Simulation summary

Crystal  Space group  Case  experimental value  Functional  Remark  Result
ordered Sn0.5Si0.5C  P-4m2  neutral vacant tin site (Va_Sn), 32 atoms per supercell, pure elements as reference  -  GGA-PBEsol  -  E_f 5.31 eV
ordered GaP0.2As0.8  Cm  tin-on-arsenic substitution (Sn_As) (site 3 of 4), 1 in every 12 substituted  -  GGA-PBEsol  -  unit-cell edge length a 6.903 Å; b-axis length 3.989 Å; c-axis length 16.50 Å; average nearest-neighbor distance at the 4-coordinate dopant site 2.562 Å; change in average atomic volume 1.670 %
AlBN2  Cm  (010) face, film thickness 4.0 Å  -  GGA-PBE  -  E_vac − E_CBM 3.67 eV
TiCoCuAl  P4mm  (110) face, film thickness 4.0 Å  -  GGA-PBEsol  -  specific surface energy 1.82 J m-2
thallium hexachlorostannate (Tl2SnCl6)  Fm-3m  (111) face, film thickness 5.9 Å  -  RPBE  -  VBM depth below vacuum 7.31 eV
platinum (Pt)  -  neutral hydrogen interstitial (H_i), 27-atom supercell  -  vdW-DF2  -  average DOS within approximately ±0.4 eV of the Fermi level 1.470 states/eV per atom
NiNbO4  P2/c  (001) face, film thickness 7.5 Å  -  optB88-vdW  -  magnetic moment per atom 0.17 Bohr magnetons per atom
beta-Si3N4  P63/m  (0001) surface, 5.9 Å film  Si3N4 (amorphous): electron affinity 2 eV  GGA-PBE  -  E_vac − E_CBM 3.90 eV
Co3Si2  P-6m2  (11-20) surface, 7.5 Å film  -  GGA-PBEsol  -  average nearest-neighbour interatomic distance 2.263 Å; film thickness (nucleus to nucleus) 5.917 Å; shortest interatomic distance 2.151 Å
Bi2Se  P-3m1  (10-10) face, film thickness 3.6 Å  -  r²SCAN+D3(BJ)-ATM  doubtful  work function Φ 4.26 eV
hexagonal close-packed nickel  -  -  a = 2.495, c = 4.048 Å (hcp, 298 K); Ni (fc cubic, Fm-3m): density 8.91 g/cm³ (293 K)  GGA-PBE  -  unit-cell edge length a 2.486 Å; c-axis length 4.083 Å; theoretical density 8.920 g/cm3; average nearest-neighbour interatomic distance 2.486 Å; shortest interatomic distance 2.486 Å
WMo2  Fmmm  (001) surface, 20.0 Å film  -  LDA  -  average DOS within approximately ±0.2 eV of the Fermi level 0.725 states/eV per atom
boron nitride (BN)  Fmm2  two-dimensional structure, 4-layer slab  BN (cubic, F-43m): electron affinity -0.3 eV  r²SCAN  -  E_vac − E_CBM 1.71 eV
silica (SiO2)  -  film, in (100) orientation,, ≈10-Å-thick layer  -  GGA-PBEsol  -  E_vac − E_CBM 4.03 eV
Ta2VW3  Cmmm  -  -  GGA-PBEsol  -  unit-cell edge length a 3.163 Å; b-axis length 4.518 Å; c-axis length 13.28 Å; theoretical density 16.88 g/cm3; average nearest-neighbour interatomic distance 2.680 Å; shortest interatomic distance 2.602 Å
ordered InAs0.5Sb0.5  P3m1  (11-20) face, film thickness 8.9 Å  -  r²SCAN  -  E_vac − E_CBM 3.84 eV
BiSb3Se4Te2  Pm  two-dimensional structure, 1 monolayer  -  HSE  -  VBM depth below vacuum 5.85 eV
tetragonal silicon disulfide  -  -  volume 21.34 Å³/atom (diffraction)  MACE-MPA-0 (machine-learned potential)  -  volume per atom 23.2 Å3/atom
Ag5PS4Cl2  Amm2  germanium-on-phosphorus substitution (Ge_P), 1 in every 4 substituted  -  r²SCAN  -  substitution energy E_sub 0.50 eV
CdHfO3  R32  -  -  GGA-PBE  -  E_form -2.50 eV atom⁻¹
SnSe2  -  Zr substituting for Sn in a sheet, 1 in 12  -  GGA-PBEsol  -  unit-cell edge length a 3.795 Å; distance between the outermost atomic planes 3.202 Å; average nearest-neighbor distance at the 6-coordinate dopant site 2.704 Å; relative change in area per atom -0.114 %
Re2N  P6_3/mmc  (10-10) face, film thickness 7.4 Å  -  revPBE  doubtful: it includes the strain energy of another functional's geometry  specific surface energy 2.03 J m-2
aluminum nitride (AlN)  -  neutral aluminum on the nitrogen site (Al_N), 36-atom supercell  -  PBE+D3  -  net spin magnetization integrated over the cell 2 μ_B; largest local magnetic moment (spin contribution) 1.051 μ_B
MgZnO2  P4/mmm  (110) surface, 8.6 Å film  -  PBE+D3  -  VBM depth below vacuum 4.59 eV
magnesium titanate (MgTiO3)  -  two-dimensional structure  -  WC  -  E_vac − E_CBM 1.72 eV
ordered Sc0.5Al0.5N  P3m1  neutral vacant scandium site (Va_Sc), 36 atoms per supercell, pure elements as reference  -  LDA  doubtful: it includes the strain energy of another functional's geometry  E_f 10.89 eV
monoclinic hafnium oxide  -  (010) face, film thickness 5.2 Å  HfO2 (phase not stated): electron affinity 2.5 eV  revPBE  -  E_vac − E_CBM 1.76 eV
ordered WS1.5Se0.5  P3m1  neutral selenium on the sulfur site (Se_S) (site 2 of 3), 24-atom supercell  -  GFN1-xTB (tight binding)  -  calculated widest band gap in the vicinity of the Fermi level 1.523 eV; calculated energy gap between occupied and unoccupied states 1.523 eV
SnGe2  P3m1  neutral germanium on the tin site (Ge_Sn) (site 2 of 2), 24-atom supercell  -  LDA  -  average DOS within approximately ±0.4 eV of the Fermi level 0.091 states/eV per atom
CrNbS4  Cm  two-dimensional structure, 1 monolayer  -  PBE+D3(BJ)  -  E_form -0.85 eV atom⁻¹
palladium (Pd)  -  (111) face, film thickness 13.4 Å  Pd (fcc, Fm-3m): mean surface energy 2.1 J/m²  LDA  doubtful: it includes the strain energy of another functional's geometry  specific surface energy 1.96 J m-2
NaCu2  Fd-3m  lanthanum-on-sodium substitution (La_Na), 1 in every 8 substituted  -  r²SCAN+SOC  doubtful: it includes the strain energy of another functional's geometry  substitution energy E_sub -0.76 eV